Simulation summary

cubic PbZrO3 (space group Pm-3m) by GGA-PBE => bulk modulus 156 GPa [expt.: PbZrO3 (Pbam): bulk modulus 102 GPa]
tetragonal Sr2PNbO6 (space group P4/mmm, no. 123) by GGA-PBE => atomic volume 13 Å^3/atom
orthorhombic ordered Ge0.25Si0.75O2 (space group Immm, no. 71), -3% uniaxial strain along [010] by GGA-PBEsol (remark: doubtful) => energy relative to the unstrained structure 13.27 meV per atom
trigonal Ti2NbCN2 (space group P-3m1, no. 164), -1.5% biaxial strain in the (0001) plane by MACE-MPA-0 (machine-learned potential) => energy relative to the unstrained structure 7.656 meV per atom, average in-plane stress (tensile positive) -8.292 GPa
O3-sodium cobalt oxide (space group R-3m, no. 166) by PBE+U (remark: without LO-TO splitting) => ω_max(Γ) 585 1/cm [expt.: highest zone-centre phonon 586 cm⁻¹ (powder, Raman scattering)]
double perovskite Cs2AgGaBr6 (space group Fm-3m, no. 225) by GGA-PBE (remark: doubtful: the cell is unstable against strain in DFT) => elastic stiffness c11 3.28 GPa, elastic stiffness c12 32.81 GPa, elastic stiffness c44 10.02 GPa
orthorhombic TaNbO5 (space group Pmm2, no. 25), +1.2% shear strain between [100] and [010] by GGA-PBEsol => computed E_gap 1.9 eV
Ca2As (space group I4/mmm) by PET-MAD-S 1.6 (machine-learned potential) => G_VRH 33.12 GPa, E_VRH 79.68 GPa, elastic stiffness c11 83.11 GPa, elastic stiffness c12 16.80 GPa, elastic stiffness c13 22.07 GPa, elastic stiffness c33 121.9 GPa
C15 ScIr2 (space group Fd-3m, no. 227) by r²SCAN => atomic volume 17 Å^3/atom [expt.: volume 16.53 Å³/atom (diffraction)]
rhombohedral CuCNSe (space group R3m, no. 160) by MACE-MPA-0 (machine-learned potential) => bulk modulus 46 GPa
GaAlNP (space group Pm) by GGA-PBE => atomic volume 16 Å^3/atom
RuIrCo (space group P3m1) by SevenNet-l3i5 (machine-learned potential) => atomic volume 13 Å^3/atom